crystal	space group	system	method	remark	result	expt.
W2SnS3Se3	#8	-	PET-OMAD-S+D3(BJ) (machine-learned potential)	-	lowest optical phonon at the zone centre (negative if imaginary) 67.90 cm⁻¹	-
Zr2NiSi2	#71	-	MACE-MPA-0 (machine-learned potential)	-	lowest optical phonon at the zone centre (negative if imaginary) 114.9 cm⁻¹	-
FeTaCSe2	#156	-	BEEF-vdW	-	density of states within about 0.2 eV of the Fermi level 0.435 states/eV per atom; shear modulus (Hill average) 23.60 GPa; Young's modulus (Hill average) 57.46 GPa; elastic constant C11 176.1 GPa; elastic constant C12 30.85 GPa; elastic constant C13 6.90 GPa	-
MgSc2Pd3	#123	uniaxial [110] strain of +3.6%, laterally clamped	r2SCAN	-	energy relative to the unstrained cell 12.12 meV/atom; uniaxial stress, positive in tension 5.921 GPa	-
LiLuS2	R-3m	-	PET-OMat-S (machine-learned potential)	-	shear modulus (Hill average) 31.49 GPa; Young's modulus (Hill average) 78.40 GPa; elastic constant C11 122.0 GPa; elastic constant C12 31.68 GPa; elastic constant C13 21.34 GPa; elastic constant C33 80.10 GPa	-
ScTa5	P-62m	-	PBEsol	without LO-TO splitting	highest zone-center phonon frequency 210 cm-1	-
rock-salt BaO	-	pressurized to 4 GPa	LDA	-	mean electronic relative permittivity 4.327; long-wavelength refractive index (mean over directions) 2.080; birefringence (extraordinary less ordinary index) 0.000	BaO (Fm-3m) at ambient pressure: electronic permittivity 4 (square of refractive index), refractive index 1.98 (at 589.3 nm, 293 K)
BaCaW2O8	#119	-	LDA	doubtful: it includes the strain energy of another functional's geometry	formation energy -2.87 eV/atom	-
MoIrAl	#74	-	PBEsol	without LO-TO splitting	highest zone-center phonon frequency 377 cm-1	-
Si4As7N	#146	-	rev-vdW-DF2	doubtful: it includes the strain energy of another functional's geometry	energy of mixing from SiN2 and SiAs2 in the Pa-3 structure 156.5 meV/atom	-
Ba4CaTe5	#166	-	PBEsol	-	mean electron effective mass 0.35 m_e	-
LiCuS	P63/mmc	-	PBEsol	-	lowest optical phonon at the zone centre (negative if imaginary) 32.84 cm⁻¹	-
CsKBiF6	P3m1	-	r2SCAN	-	volume 18.3 Å³/atom	-
TaCoAl5	P4/mmm	-	optB86b-vdW	-	density of states within about 0.2 eV of the Fermi level 0.490 states/eV per atom	-
BaAlGaSiSe6	#1	-	r2SCAN	-	static dielectric constant 13.1	-
PbAt2	#186	+2.4% uniaxial deformation along [11-20]	LDA	-	lowest optical phonon at the zone centre (negative if imaginary) 14.12 cm⁻¹	-
Ga4AlN5	#119	-	AM05	-	volume 11.2 Å³/atom	-
Ba3Be3AsP2H3	R3	-	PET-OMAD-S (machine-learned potential)	-	bulk modulus 60 GPa	-
Al2SiTe	I-42d	-	r2SCAN	-	lattice constant a 5.958 Å; lattice constant c 11.91 Å; density 3.293 g/cm³; mean distance to the nearest neighbour 2.511 Å	-
CuAuAgIn	#119	-	HSE06	-	bulk modulus 104 GPa	-
BiGaO3	#161	-	DD-RSH-CAM	-	computed smallest direct gap 5.317 eV	-
Pd2CuZn5	I4/mmm	-	r2SCAN	-	density of states within about 0.2 eV of the Fermi level 0.309 states/eV per atom	-
KCdSbBr6	#149	-	PET-OMAD-S (machine-learned potential)	-	shear modulus (Hill average) 4.35 GPa; Young's modulus (Hill average) 11.71 GPa; elastic constant C11 26.70 GPa; elastic constant C12 15.60 GPa; elastic constant C13 9.14 GPa; elastic constant C33 10.70 GPa	-
Al2Tl2SSe3	#156	biaxially strained by -3% in the (0001) plane	evGW0@r2SCAN	-	computed smallest direct gap 1.544 eV	-
ZrCoPtZn	#216	same cell size and shape as ZrCoNiZn	rSCAN	-	density of states within about 0.2 eV of the Fermi level 0.286 states/eV per atom; mean Fermi velocity 4.881 10⁵ m/s; spin polarisation near the Fermi level 89.12 %; largest spin moment on one atom 1.224 μB	-
Cs2Ac2Se3S	#6	-	r2SCAN	doubtful	mean electron effective mass 0.54 m_e	-
Au2AgPdIn2	#5	-	PBEsol	-	volume 17.7 Å³/atom	-
LaCo2GeSi	#107	-	PET-OMat-S (machine-learned potential)	-	bulk modulus 107 GPa	-
AgSbS2	#62	-	DD-r2SCANH	-	computed smallest direct gap 1.956 eV	AgSbS2 (miargyrite, monoclinic, Cc): band gap 1.72 eV (powder, diffuse reflectance spectroscopy)
ZnGeAs2	R3m	-	PBEsol	doubtful	resistivity from phonons at 300 K (in the basal plane) 49.88 μΩ cm; resistivity from phonons at 300 K (along c) 80.96 μΩ cm; electron-phonon coupling constant λ 0.228; electrons' mean free path at 300 K 10.47 nm	-
TiW3S5Te3	P3m1	-	LDA	-	density of states within about 0.4 eV of the Fermi level 0.276 states/eV per atom	-
RbAuSeSO8	P1	-	PBEsol	doubtful	hole mass (harmonic mean over directions) 3.028 m_e	-